## tetragonal Bi₂Cu₂ScO₄Se₂ in I4/mmm, No. 139
r²SCAN+rVV10 results
450 nm reflectance: 26 %
550 nm reflectance: 24 %
633 nm reflectance: 19 %
650 nm reflectance: 20 %

## rhombohedral LiCr₂SbO₆ in R3, No. 146
HSE06 results
calculated energy gap: 4.14 eV

## orthorhombic CrSBr in Pmmn, No. 59
r²SCAN+rVV10 results
magnetic moment: 1.00 μ_B/atom
experimental value: saturation moment per atom = 0.9167 μB (orthorhombic layered van der Waals, single crystal, in a saturating field, magnetization)

## orthorhombic MnCl₂·H₂O in Pnma, No. 62
r²SCAN+U+rVV10 results
highest spin moment in any atom-centred sphere: 4.18 μB
average spin splitting within 1 eV below the valence band maximum: 0.002 eV
splitting between spin-up and spin-down bands averaged over the bottom 1 eV of empty states: 0.002 eV
E(best non-AM order) − E(best AM order): 0.0 meV per magnetic atom

## Ca2MgMoO6 in C2/m
r2SCAN results
EFG tensor eigenvalue Vzz for Ca: -2.58 ×10²¹ V/m²
ηQ(Ca): 0.47
size of the Ca NMR quadrupolar coupling CQ: 2.55 MHz
highest zero-field quadrupole resonance frequency of the Ca nuclei: 0.534 MHz
EFG tensor eigenvalue Vzz for Mg: -0.43 ×10²¹ V/m²
ηQ(Mg): 0.91

## monoclinic Na₂SbAsTe₄ in P2/m, No. 10
r²SCAN+rVV10 shifted to the HSE06 gap results
calculated onset energy in excess of the band gap Eg: 0.49 eV
direct optical absorption onset E_onset at 10 μm⁻¹: 1.61 eV
α_dir(589 nm): 43 per μm
ideal solar cell efficiency η (thickness L = 0.5 μm, direct absorption): 17.8 %

## SrYPt2 in P4/mmm
r2SCAN results
DOS at EF with SOC: 0.45 per eV per atom

## monoclinic Fr₂KCu₂Cl₆ in C2/m, No. 12
r2SCAN results
Curie temperature: 16 K
mean-field ordering temperature: 35 K
ΘCW: 35 K
spin-wave bandwidth: 70 meV

## orthorhombic Ti₁₂Zn₃Sn in Pmmm, No. 47
r2SCAN results
Ti 3d projected DOS at the Fermi level (states/eV per Ti atom): 0.69
Zn 3d projected DOS at the Fermi level (states/eV per Zn atom): 0.016
Sn 5s projected DOS at the Fermi level (states/eV per Sn atom): 0.017
Sn 5p projected DOS at the Fermi level (states/eV per Sn atom): 0.15

## monoclinic C₆H₁₈Br₄N₂Po in Cc, No. 9
r²SCAN+rVV10 results
calculated direct band gap with SOC: 2.33 eV

## tetragonal PbTeO₃
r²SCAN shifted to the HSE06 gap results
n(0): 2.20
clamped-ion dielectric permittivity ε(∞): 4.84
real refractive index (589 nm): 2.29
long-wavelength refractive-index anisotropy: 0.039
optical birefringence at 589 nm: 0.047
Abbe's number: 18
experimental value: PbTeO3 (plumbotellurite, α, orthorhombic): refractive index = 2.23 (at 589 nm)

## monoclinic RbUOS₂ in P2₁/m, No. 11
r²SCAN+rVV10 results
ΔE_hull: 56 meV atom⁻¹
cohesive energy: 5.30 eV per atom
crystal density: 5.05 g/cc
ΔEf with SOC: -2.147 eV per atom